Calculated properties

CoPt2Ni4, (100) film, about 8 Å thick (on the ordered crystal's own axes) by r2SCAN meta-GGA => computed E<sub>g</sub> 0.00 eV
K2AlF6, (10-10) film, about 10 Å thick (on the ordered crystal's own axes) by HSE06 hybrid DFT => computed E<sub>g</sub> 0.00 eV
La<sub>2</sub>Zn<sub>3</sub>Al<sub>6</sub> (P-62m), (10-10)-oriented surface, 13.4 Å film by HSE06 hybrid DFT => computed E<sub>g</sub> 0.00 eV
Ag<sub>2</sub>Cr<sub>2</sub>SiS<sub>6</sub> (C2/m) by GGA-PBEsol (remark: not the ground state) => computed E<sub>g</sub> 0.00 eV
LaCoC (P2<sub>1</sub>/c) by HSE12s+SOC (remark: doubtful) => computed E<sub>g</sub> 0.27 eV
MgZnO<sub>2</sub> (Pmma) by HSE12 => computed E<sub>g</sub> 4.90 eV; vs observed: MgZnO2 (alloy, P63mc): band gap = 4.5 eV (film)
TaNb<sub>2</sub>WS<sub>8</sub> (Pmm2) by GFN1-xTB (tight binding) => computed E<sub>g</sub> 0.00 eV
Pb3SeTe2 (P4/nmm) by GGA-PBEsol => computed E<sub>g</sub> 0.37 eV
CoNi<sub>5</sub> (P4/mmm), (101)-oriented surface, 9.5 Å film by HSE06 hybrid DFT => computed E<sub>g</sub> 0.00 eV
Zr<sub>3</sub>RhCo<sub>2</sub>Ga<sub>3</sub> (P-62m) by HSE06 hybrid DFT => computed E<sub>g</sub> 0.00 eV
PdNi<sub>4</sub>, (100) film, about 7 Å thick ({211} on the underlying cubic axes), with Pt for the outermost Ni by N12 => computed E<sub>g</sub> 0.00 eV
digallium pentatelluride (Ga<sub>2</sub>Te<sub>5</sub>) (I4/m) by HSE06 hybrid DFT => computed E<sub>g</sub> 1.60 eV; vs observed: Ga2Te5 (I4/m): smallest direct gap = 1.36 eV (film, optical absorption corrected for scattering)
La<sub>3</sub>RhPt<sub>2</sub>In<sub>3</sub> (P-62m) by HSE06 hybrid DFT => computed E<sub>g</sub> 0.00 eV
AgAl (P2<sub>1</sub>/m), (001)-oriented surface, 6.6 Å film by HSE06 hybrid DFT => computed E<sub>g</sub> 0.00 eV
NaBi3O4Br2 (Amm2), (110) surface, 5.9 Å film by HSE06 hybrid DFT => computed E<sub>g</sub> 3.20 eV
Ta<sub>2</sub>SbO<sub>7</sub>F (Cmmm) by SCAN+rVV10 => computed E<sub>g</sub> 2.16 eV